First-principles data

formula; space group; case; expt.; method; remark; maximum zone-center phonon frequency (no LO-TO splitting) [1/cm]
Ru2CuPtO8; Immm; -1.5% equibiaxial strain in (100), other strain components zero; -; r2SCAN; without LO-TO splitting; 781
SnGe; Pmma; -; -; r2SCAN; without LO-TO splitting; 240
LiMgLaPd2; I-4m2; -; -; PBEsol; without LO-TO splitting; 389
Ti6In2N; P-3m1; -; -; PBEsol; without LO-TO splitting; 575
In5N2PAs2; R3m; biaxially strained by +2.4% in the (0001) plane; -; PBEsol; without LO-TO splitting; 505
RhAu; I41/amd; with the lattice vectors of RhPt; -; r2SCAN; without LO-TO splitting; 234
Ga3Al3N2As4; P3m1; with the lattice vectors of In3Al3N2As4; -; r2SCAN; without LO-TO splitting; 641
Au2N2C2SO; Pm; +3% equibiaxial strain in (001), other strain components zero; -; rVV10; without LO-TO splitting; 2161
LaAgIn2; R3m; -; -; PET-OMAD-S (machine-learned potential); without LO-TO splitting; 133
Zr4WCr; P4/mmm; -; -; HSE06; without LO-TO splitting; 184
ZrBiSe; Immm; -; -; LDA; without LO-TO splitting; 228
Na2Li2CaP2; R-3m; -; -; WC; without LO-TO splitting; 420
VS2; R-3m; -; VS2 (P-3m1): highest zone-centre phonon = 390 cm⁻¹ (powder, 5 K, far-infrared absorption in a CsI pellet); rVV10; without LO-TO splitting; 403
Ba4Pd4Te3Se; Imm2; +3% biaxial strain in the (010) plane; -; PET-OMat-S (machine-learned potential); without LO-TO splitting; 127
Lu6AlGaN2; Fm-3m; with the lattice vectors of Sc6AlGaN2; -; r2SCAN; without LO-TO splitting; 595
L12 ZrAl3; Pm-3m; -; -; PET-OMAD-S (machine-learned potential); without LO-TO splitting; 313